{"compound": "β-Sn", "space_group": "I41/amd", "method": "MACE-MPA-0 (machine-learned potential)", "V/N [Å^3/atom]": 28.4, "observed": "volume 27.06 Å³/atom (298 K, diffraction)"}